At the DFT (r2SCAN) level, CoPd2Se2 (Ibam) (remark: metallic, and in good metals electrons carry most of the heat) shows a bulk over shear modulus of 2.43, a longitudinal sound speed of 4.35 km/s, a transverse sound speed of 2.24 km/s, a mean sound speed of 2.51 km/s, a Debye temperature of 297 K and a minimum lattice thermal conductivity of 0.77 W/(m K).

At the r2SCAN+rVV10 level, Cs2RbScBr6 (Pmmn) shows a nearest neighbours (Sc–Br) of 2.63 Å, a nearest neighbours (Rb–Br) of 3.23 Å and a nearest neighbours (Cs–Br) of 3.67 Å.

At the r2SCAN+rVV10 level, HgPb2Cl6 (Pnnm) shows a field gradient Vzz (Pb) of 5.41 ×10²¹ V/m² and a field gradient's asymmetry (Pb) of 0.48.

Experimentally, TlNa6Sb4 (C2/c) has a volume of 28.59 Å³/atom (diffraction). According to r2SCAN+rVV10, TlNa6Sb4 (C2/c) has a volume of 29 Å³/atom.

According to DFT (r2SCAN), Al11CrLa (C2/m) has a resistivity times mean free path along worst axis of 35.6 ×10⁻¹⁶ Ω m².

According to DFT (r2SCAN), Ru4CaSi2 (Cmmm) has a mean Bader basin volume (Ca) of 12.5 Å³, a mean Bader basin volume (Ru) of 16.1 Å³ and a mean Bader basin volume (Si) of 16.2 Å³.

At the DFT (r2SCAN) level, Zn6Cr (Fm-3m) shows a colour CIELAB (L*) of 83, a colour CIELAB (a*) of 1, a colour CIELAB (b*) of 0.00 and a colour CIELAB (C*) of 1.

At the r2SCAN+rVV10 level, Ca3AsCl3 (Pm-3m) shows a mean electron effective mass of 0.55 m_e.

At the DFT (r2SCAN) level, Ga2CuPdY (I-4m2) shows a colour CIELAB (L*) of 82, a colour CIELAB (a*) of 3, a colour CIELAB (b*) of 28 and a colour CIELAB (C*) of 28.

At the r2SCAN+U level, VInTl2F6 (P-1) shows a mean Bader charge (Tl) of 0.86 e, a mean Bader charge (In) of 0.98 e, a mean Bader charge (V) of 2.10 e and a mean Bader charge (F) of -0.80 e.

According to r2SCAN+U, CrCuAgF6 (C2/c) has a volume of 14 Å³/atom.

At the DFT (r2SCAN) level, La2NaSbO6 (R-3) shows an electrons per atom (filled shells, Sb 5p) of 1.0, a band centre from the valence band top (filled shells, Sb 5p) of -3.92 eV, an electrons per atom (filled shells, O 2p) of 4.9 and a band centre from the valence band top (filled shells, O 2p) of -1.65 eV.

According to DFT (r2SCAN), Ga3PtLa2 (Pmm2) (remark: metallic, and in good metals electrons carry most of the heat) has a bulk over shear modulus of 2.68, a longitudinal sound speed of 3.82 km/s, a transverse sound speed of 1.91 km/s, a mean sound speed of 2.14 km/s, a Debye temperature of 222 K and a minimum lattice thermal conductivity of 0.52 W/(m K).

In the lab, GaBa3Sb3 (orthorhombic, Pnma) shows a density of 5.28 g/cm³ (calculated from X-ray cell). At the r2SCAN+rVV10 level, GaBa3Sb3 (Cmce) shows an energy above hull of 0.0 meV/atom, a cohesive energy of 3.71 eV/atom, a density of 5.25 g/cm³ and a formation energy with spin-orbit coupling of -1.124 eV/atom.

At the r2SCAN+rVV10 level, Tl2SeS4 (C2/m) shows a mean Bader basin volume (Tl) of 28.6 Å³, a mean Bader basin volume (Se) of 22.7 Å³ and a mean Bader basin volume (S) of 23.5 Å³.

At the DFT (r2SCAN) level, Mn12Yb2P7 (P-6) shows a nearest neighbours (Mn–P) of 2.30 Å and a nearest neighbours (Yb–P) of 2.87 Å.